Simulation summary

DFT-PBEsol gives GaTa in Cmmm a volume of 16.2 Å3/atom.

PBE+D3(BJ) predicts that AuLaH4 in Cmmm (at 4.5 GPa) has a volume of 11.4 Å3/atom.

PBE+D3(BJ) gives orthorhombic PbTiCSn in Pmm2, No. 25 (at p = 3 GPa) a volume of 20.9 Å3/atom.

DFT (r2SCAN) gives cubic LiBaLaTeO6 in F-43m, No. 216 (at p = 8 GPa) a volume of 12.1 Å3/atom.

MACE-MPA-0 (machine-learned potential) gives tetragonal Cs2LiInCl6 in P4/mmm, No. 123 (+1.6% biaxial strain parallel to (001)) a volume of 32.5 Å3/atom. When unstrained Cs2LiInCl6 (R-3m) is measured, the volume is 28.02 Å³/atom (diffraction).

SevenNet-l3i5 (machine-learned potential) gives orthorhombic Ba2SrTi3O9 in Cmmm, No. 65 (uniaxial [100] strain of -0.8%) a volume of 12.8 Å3/atom.

MACE-MPA-0 (machine-learned potential) predicts that monoclinic SnGe3Se2Te2 in C2/m, No. 12 has a volume of 26.0 Å3/atom.

MACE-MPA-0 (machine-learned potential) predicts that Cu6SeO5 in P3m1 (at 1.5 GPa) has a volume of 12.9 Å3/atom.

EAM (force field) gives cubic Ni3Al in Fm-3m, No. 225 (at p = 6 GPa) a volume of 10.3 Å3/atom.

DFT-PBEsol gives cubic AgCuNiBi in F-43m, No. 216 a volume of 16.6 Å3/atom.

PET-MAD-S 1.6 (machine-learned potential) gives TiZr5N6 in C2/m a volume of 11.8 Å3/atom.

PBE+D3(BJ) gives NbWMo2Se8 in Pmm2 (-1.5% biaxial strain in the (010) plane) a volume of 19.5 Å3/atom.

DFT-PBEsol predicts that MgTiSc2 in Pmm2 (at 8 GPa) has a volume of 19.0 Å3/atom.

MACE-MPA-0 (machine-learned potential) gives MgSiN2 in R3m a volume of 11.1 Å3/atom.

DFT (LDA) gives rutile (TiO2) (at p = 12 GPa) a volume of 9.6 Å3/atom. When TiO2 (P42/mnm) at ambient pressure is measured, the volume is 10.40 Å³/atom (diffraction).

r²SCAN+D3(BJ) gives Ruddlesden–Popper Na2La2Ti3O10 a volume of 12.3 Å3/atom. Experimentally, Na2La2Ti3O10 (I4/mmm) has a volume of 12.36 Å³/atom (diffraction).